First-principles data

M-carbon (C) (C2/m) was studied in Tersoff (force field), where its mean atomic volume equals 6.1 Å^3/atom. In experiments on C (Fd-3m), the volume is 5.67 Å³/atom (293 K, diffraction).

AlGaB2N4 (Amm2) was studied in PBE, where its mean atomic volume equals 8.5 Å^3/atom.

SnO$_2$ (P4$_2$/nmc) was studied in MACE-MPA-0+D3(BJ) (machine-learned potential), where its mean atomic volume equals 11.5 Å^3/atom. In the lab, SnO2 (P42/mnm) shows a volume of 11.91 Å³/atom (diffraction).

C54 TiSi$_2$ was studied in PET-OMAD-S (machine-learned potential), where its mean atomic volume equals 13.8 Å^3/atom. Measurements on TiSi2 (Fddd) find a volume of 14.14 Å³/atom (diffraction).

Y4CaCdSe8 (F-43m) was studied in PBE, where its mean atomic volume equals 30.2 Å^3/atom.

Au$_4$Cu (R$\bar{3}$m) was studied in EAM (force field), where its mean atomic volume equals 15.7 Å^3/atom.

SiC (Pm) was studied in PET-OMat-S (machine-learned potential), where its mean atomic volume equals 11.1 Å^3/atom. Experimentally, SiC (R3m) has a volume of 10.34 Å³/atom (diffraction).

Within PBE, Si2GeN4 (P21/m) is found to have a mean atomic volume of 11.3 Å^3/atom.